Formula & Symmetry & System & Theory & Result & measured \\
\hline
15R-silicon carbide & - & - & HSE06 hybrid DFT & lattice constant a 3.073 Å; lattice constant c 37.70 Å; density 3.238 g/cm³; mean distance to the nearest neighbour 1.882 Å; shortest distance from Si to its first shell of neighbours 1.880 Å; longest distance from Si to its first shell of neighbours 1.891 Å & a = 3.073, c = 37.7 Å (15R), density = 3.21 g/cm³ (15R) \\
rhombohedral Mg$_2$Pb$_2$S$_5$Sn & No. 160 & -1.2% uniaxial strain along [0001] & r2SCAN meta-GGA & lattice constant a 3.981 Å; lattice constant c 49.25 Å; density 5.468 g/cm³; mean distance to the nearest neighbour 2.769 Å; shortest distance from Sn to its first shell of neighbours 2.864 Å; longest distance from Sn to its first shell of neighbours 2.901 Å & - \\
orthorhombic C$_3$Ta$_2$Ti & No. 71 & - & r2SCAN meta-GGA & lattice constant a 3.130 Å; lattice constant b 4.416 Å; lattice constant c 9.380 Å; density 11.42 g/cm³; mean distance to the nearest neighbour 2.199 Å & - \\
monoclinic BaO$_{18}$Pb$_2$V$_6$ & No. 5 & - & HSE06 hybrid DFT & lattice constant a 8.329 Å; lattice constant b 12.70 Å; lattice constant c 7.852 Å; density 4.579 g/cm³; mean distance to the nearest neighbour 1.768 Å; β of the conventional cell 90.44 ° & - \\
InGa2Al & Pmmm & - & r2SCAN meta-GGA & lattice constant a 2.993 Å; lattice constant b 3.071 Å; lattice constant c 8.589 Å; density 5.916 g/cm³; mean distance to the nearest neighbour 2.827 Å & - \\
InAl3Sb2As2 & Cm & -0.8% biaxial strain in the (010) plane & r2SCAN meta-GGA & lattice constant a 14.07 Å; lattice constant b 4.276 Å; lattice constant c 7.306 Å; density 4.518 g/cm³; mean distance to the nearest neighbour 2.545 Å; shortest distance from Sb to its first shell of neighbours 2.589 Å & - \\
monoclinic Cd$_2$CsKPo$_2$S & No. 8 & +3.6% biaxial strain in the (001) plane & HSE06 hybrid DFT & lattice constant a 15.48 Å; lattice constant b 4.894 Å; lattice constant c 8.756 Å; density 5.094 g/cm³; mean distance to the nearest neighbour 2.891 Å; shortest distance from S to its first shell of neighbours 2.527 Å & - \\
tetragonal ordered Sr$_{0.75}$Ca$_{0.25}$Br$_2$ & No. 139 & +3% uniaxial strain along [001] & HSE06 hybrid DFT & lattice constant a 7.314 Å; lattice constant c 15.14 Å; density 3.865 g/cm³; mean distance to the nearest neighbour 3.172 Å; shortest distance from Br to its first shell of neighbours 3.155 Å; longest distance from Br to its first shell of neighbours 3.846 Å & - \\
tetragonal CaNRhSi & No. 129 & - & r2SCAN meta-GGA & lattice constant a 3.887 Å; lattice constant c 8.273 Å; density 4.916 g/cm³; mean distance to the nearest neighbour 2.005 Å & - \\
BeTe & P42/mnm & -1% uniaxial strain along [110] & r2SCAN meta-GGA & lattice constant a 6.863 Å; lattice constant c 4.020 Å; density 4.793 g/cm³; mean distance to the nearest neighbour 2.427 Å; shortest distance from Be to its first shell of neighbours 2.425 Å; longest distance from Be to its first shell of neighbours 2.475 Å & unstrained BeTe (zincblende, F-43m): density = 5.09 g/cm³ (calculated (X-ray) density) \\
hexagonal copper(II) sulfide & No. 186 & - & r2SCAN meta-GGA & lattice constant a 3.635 Å; lattice constant c 24.11 Å; density 4.603 g/cm³; mean distance to the nearest neighbour 2.234 Å & CuS (P63/mmc): density = 4.6 g/cm³ (288 to 298 K) \\
monoclinic Br$_4$HgPbTl$_2$ & No. 12 & -1.5% biaxial strain in the (010) plane & r2SCAN meta-GGA & lattice constant a 13.66 Å; lattice constant b 4.603 Å; lattice constant c 9.318 Å; density 6.925 g/cm³; mean distance to the nearest neighbour 3.124 Å; shortest distance from Tl to its first shell of neighbours 3.206 Å & - \\
orthorhombic AsNiSe & No. 31 & - & r2SCAN meta-GGA & lattice constant a 3.656 Å; lattice constant b 4.834 Å; lattice constant c 5.812 Å; density 6.874 g/cm³; mean distance to the nearest neighbour 2.385 Å & AsNiSe (jolliffeite, Pa-3): density = 7.1 g/cm³ \\
Rb2TeS2 & Cmc21 & - & HSE06 hybrid DFT & lattice constant a 7.773 Å; lattice constant b 10.86 Å; lattice constant c 7.958 Å; density 3.586 g/cm³; mean distance to the nearest neighbour 2.818 Å & - \\
trigonal GaIO$_6$Pb & No. 149 & - & r2SCAN meta-GGA & lattice constant a 5.154 Å; lattice constant c 5.437 Å; density 6.637 g/cm³; mean distance to the nearest neighbour 1.975 Å & - \\
rhombohedral boron subphosphide & No. 166 & at 5 GPa & DFT (PBEsol) & lattice constant a 5.927 Å; lattice constant c 11.68 Å; density 2.688 g/cm³; mean distance to the nearest neighbour 1.747 Å; shortest distance from P to its first shell of neighbours 1.893 Å; longest distance from P to its first shell of neighbours 1.893 Å & B6P (rhombohedral, R-3m) at ambient pressure: a = 5.992, c = 11.861 Å (ceramic, hexagonal setting, powder X-ray diffraction); B6P (boron carbide type, R-3m) at ambient pressure: density = 2.599 g/cm³ (300 K, pycnometric) \\